{"compound": "TiSnS₃Se", "space_group": "#156", "method": "r2SCAN+D3(BJ)", "average volume per atom [Å³ per atom]": 21.9}
{"compound": "TiBr2", "space_group": "P-3m1", "method": "PBE+D3(BJ)", "average volume per atom [Å³ per atom]": 22.6}
{"compound": "La₃Fe₅GeO₁₄", "space_group": "#143", "method": "PBE+U", "average volume per atom [Å³ per atom]": 13.5}
{"compound": "CuPt-ordered In₀.₅Ga₀.₅As", "space_group": "#160", "system": "biaxially strained by +2.4% in the (0001) plane", "method": "GGA-PBE", "average volume per atom [Å³ per atom]": 27.7}
{"compound": "ordered ReSe₀.₂₅Te₁.₇₅", "space_group": "#156", "method": "LDA", "average volume per atom [Å³ per atom]": 23.7}
{"compound": "ZrSe₂ (zirconium diselenide)", "space_group": "#141", "method": "rVV10", "average volume per atom [Å³ per atom]": 27.0}
{"compound": "Na (sodium)", "space_group": "#229", "method": "PBE+D4", "average volume per atom [Å³ per atom]": 36.3, "experiment": "volume = 39.49 Å³/atom (293 K, diffraction)"}
{"compound": "Cs₂CuSbBr₆", "space_group": "#123", "method": "PET-OMAD-S (machine-learned potential)", "average volume per atom [Å³ per atom]": 32.3}
{"compound": "HgPbSeTe", "space_group": "#160", "method": "PBE+D3(BJ)", "average volume per atom [Å³ per atom]": 38.0}
{"compound": "Sr2TiSnO6", "space_group": "P4/mcc", "method": "SevenNet-l3i5 (machine-learned potential)", "average volume per atom [Å³ per atom]": 13.0}
{"compound": "Pb2LaTaO6", "space_group": "Pmm2", "method": "GGA-PBEsol", "average volume per atom [Å³ per atom]": 17.1}
{"compound": "LuYAl₂O₆", "space_group": "#121", "method": "r²SCAN", "average volume per atom [Å³ per atom]": 9.9}
{"compound": "Mg₃P₂ (magnesium phosphide)", "space_group": "#164", "method": "r²SCAN", "average volume per atom [Å³ per atom]": 19.4, "experiment": "Mg3P2 (Pn-3m): volume = 20.75 Å³/atom (diffraction)"}
{"compound": "CaPb₃", "space_group": "#221", "method": "r²SCAN", "average volume per atom [Å³ per atom]": 29.6, "experiment": "volume = 29.25 Å³/atom (diffraction)"}
{"compound": "Ba₃BPO₇", "space_group": "#186", "system": "+0.75% uniaxial deformation along [0001]", "method": "PET-OMAD-S (machine-learned potential)", "average volume per atom [Å³ per atom]": 16.0}
{"compound": "4H-SiC", "space_group": "P63mc", "system": "-0.75% biaxial strain in the (0001) plane", "method": "r²SCAN", "average volume per atom [Å³ per atom]": 10.3, "experiment": "unstrained SiC (24-layer polytype, R3m): volume = 10.37 Å³/atom (diffraction)"}
{"compound": "LiMn₂O₃", "space_group": "#15", "system": "biaxially strained by +2% in the (100) plane", "method": "MACE-MPA-0 (machine-learned potential)", "remark": "not the ground state", "average volume per atom [Å³ per atom]": 10.6}
{"compound": "Pt2Ni2GeSi3", "space_group": "Pm", "system": "-1.6% biaxial strain in the (100) plane", "method": "PET-OMat-S (machine-learned potential)", "average volume per atom [Å³ per atom]": 14.0}
{"compound": "Sc₂BN₃", "space_group": "#71", "method": "GGA-PBE", "average volume per atom [Å³ per atom]": 9.9}
{"compound": "Ga₂InAs₃", "space_group": "#44", "method": "PET-MAD-S 1.6 (machine-learned potential)", "average volume per atom [Å³ per atom]": 24.6}
{"compound": "GeS2", "space_group": "Pa-3", "method": "LDA", "average volume per atom [Å³ per atom]": 17.3, "experiment": "GeS2 (I-42d): volume = 22.88 Å³/atom (diffraction)"}
{"compound": "B2 PdIn", "method": "PET-OMat-S (machine-learned potential)", "average volume per atom [Å³ per atom]": 18.1}
{"compound": "Zr₂WVO₈", "space_group": "#65", "system": "biaxially strained by -1% in the (001) plane", "method": "r²SCAN", "average volume per atom [Å³ per atom]": 11.9}
{"compound": "Cs2CuCl4", "space_group": "I4/mmm", "method": "SevenNet-l3i5 (machine-learned potential)", "average volume per atom [Å³ per atom]": 31.0, "experiment": "Cs2CuCl4 (Pnma): volume = 32.86 Å³/atom (diffraction)"}